Computed values

According to r2SCAN, Ag3AsSSe3 in Cm (remark: doubtful: the gap is so narrow that the bands may be inverted) has an electron effective mass m* of 0.11 mₑ.

At the evGW@r2SCAN level, NbLi₃O₄ in I-43m shows a lowest photon energy hν with α ≥ 10 μm⁻¹ of 7.403 eV, a reflectivity R(λ = 589 nm) of 9.367 %, an optical constant n at 589 nm of 1.882, an extinction coefficient κ (λ = 589 nm) of 0.000, an optical constant n at 193 nm of 2.253 and an extinction coefficient κ (λ = 193 nm) of 0.000.

According to HSE06, ZrCuLa₃S₇ in P6₃ (-1.2% isotropic strain within the (10-10) plane) has an atomic volume of 23.7 Å3/atom.

At the PET-OMat-S (machine-learned potential) level, ZrRuCoSi₂ in F222 shows an isotropic shear modulus μ (Hill approximation) of 89.46 GPa, a VRH-averaged elastic modulus E of 229.8 GPa, a polycrystalline Poisson's ratio ν (Hill average) of 0.284, a longitudinal acoustic velocity (polycrystalline average) of 6.536 km s⁻¹, a transverse acoustic velocity vT in polycrystalline form of 3.587 km s⁻¹ and a Debye temperature (elastic) of 486.2 K.

According to BEEF-vdW, ScYCs₂Se₄ in P-3m1 (+1.2% isotropic strain within the (11-20) plane) has an atomic volume of 32.5 Å3/atom.

At the r2SCAN level, MgAg2ZrSe4 in I-4 shows an E_form of -0.92 eV atom⁻¹.

According to MACE-MPA-0 (machine-learned potential), SnInAgTe₄ in I-4 has an atomic volume of 36.0 Å3/atom.

According to HSE06, AlB3As4 in R3m (+1% uniaxial strain along [1-100]) has a calculated minimum direct energy gap of 1.573 eV, a strain-induced change in total energy of 1.123 meV per atom and a tension-positive uniaxial stress of 2.297 GPa.

At the r2SCAN level, CuIrN₄ in Cmmm shows a theoretical density of 8.502 g/cc, a mean distance to the closest neighbouring atom of 1.895 Å, an a of 6.300 Å, a unit-cell parameter b of 6.314 Å, a c lattice constant of 3.062 Å and a mean N-site bond distance (CN = 3) of 1.953 Å.

At the BEEF-vdW level, Pb₃NiBa in I4mm shows a N(E) within ~0.2 eV of EF of 0.437 states/eV per atom.

According to r2SCAN, ZrHf in P-6m2 (+1% isotropic strain within the (0001) plane) has an atomic volume of 23.2 Å3/atom.

According to PBEsol, Y₂Sr₂O₅ in P4/mmm (remark: doubtful) has a hole conductivity effective mass (directional harmonic mean) of 1.255 mₑ.

At the r2SCAN+rVV10 level, CoZnAl2 in Cmcm shows a N(E) within ~0.2 eV of EF of 0.312 states/eV per atom, a spin polarization near EF of 7.88 % and a maximum site-projected spin moment of 0.546 μB.

According to HSE06, AgLi₂AsI₆ in R-3 (at 6 GPa) has a relative volume change of -17.22 %.

According to PBEsol, Nb₃TaGa₄O₁₆ in C2 (under uniaxial strain of -2.4% in the [001] direction) has a calculated minimum direct energy gap of 3.279 eV.

At the r2SCAN level, VMgBr₆ in R-3 (+3% isotropic strain within the (0001) plane) shows a lattice strain Δd/d0 of the (0001) planes of -1.716 %.

At the vdW-DF2 level, NbTaN₂ in Imm2 shows a hole conductivity effective mass (directional harmonic mean) of 0.182 mₑ.

According to PBEsol+D3(BJ), Be3ZnTe3S in Imm2 (Cm order with 42% unlike pairs) (remark: doubtful: it includes the strain energy of another functional's geometry) has a ΔE relative to the R3m configuration of 7.065 meV per atom.

At the r2SCAN+D3(BJ) level, BaV5O8 in P4/m (on the lattice of BaNb5O8) shows a N(E) within ~0.4 eV of EF of 0.314 states/eV per atom.

According to OFR2, Pd₁₂Mn₃Mo in P4/mmm has a N(E) within ~0.4 eV of EF of 0.799 states/eV per atom, a spin polarization near EF of 11.20 % and a maximum site-projected spin moment of 4.010 μB.

According to mBEEF, BaPt3Cu2 in P6/mmm has a N(E) within ~0.2 eV of EF of 0.505 states/eV per atom.

In experiments on Co2YBaO5 (P4/mmm), a = 3.891, c = 7.499 Å (diffraction). At the r2SCAN level, Co₂YBaO₅ in P4/mmm (in the ferromagnetic phase) shows an a of 3.889 Å, a c lattice constant of 7.347 Å, a theoretical density of 6.339 g/cc and a mean distance to the closest neighbouring atom of 2.079 Å.

At the MACE-MPA-0 (machine-learned potential) level, Sc₃YO₆ in R-3 shows an elastic tensor component C44 of 50.89 GPa, a polycrystalline Poisson's ratio ν (Hill average) of 0.267, a longitudinal acoustic velocity (polycrystalline average) of 7.560 km s⁻¹, a transverse acoustic velocity vT in polycrystalline form of 4.260 km s⁻¹ and a Debye temperature (elastic) of 592.0 K.

According to r2SCAN, CuPd₂CaSrGe₃ in P1 (under uniaxial strain of +1% in the [001] direction) has an a of 6.097 Å, a unit-cell parameter b of 6.104 Å, a c lattice constant of 8.946 Å, a theoretical density of 6.404 g/cc, a mean distance to the closest neighbouring atom of 2.638 Å and a shortest Cu–X distance (X in the first shell) of 2.387 Å.

According to SCAN+rVV10, In₈Pt₆Si in R-3 (remark: doubtful: it includes the strain energy of another functional's geometry) has an E_form of -0.61 eV atom⁻¹.

At the B3LYP level, CsTiSe2 in C2/c shows a magnetization M of 0.25 Bohr magnetons per atom.

In the lab, CoAs (Pnma) shows a band gap of 0 eV (a metal, no gap). According to LDA, CoAs in P63/mmc has a calculated band-gap energy of 0.00 eV.

According to HSE06+BSE, SiH₄ in C2/c (at 6 GPa) has a median energy of optical transitions of 7.252 eV.

According to r2SCAN0, ScKS₂ in C2 has a calculated band-gap energy of 4.70 eV.

At the PBEsol level, CdCu₇ in Fm-3m shows a bulk elastic modulus of 150 GPa.

At the HSE06 level, Y2Mn2Ga2C in C2/m (remark: doubtful: it includes the strain energy of another functional's geometry) shows an E_form of -0.39 eV atom⁻¹.

According to PBEsol, IrFe₄Ti₅ in P4/mmm has a softest optical mode frequency at q = 0 (negative if unstable) of 61.23 1/cm.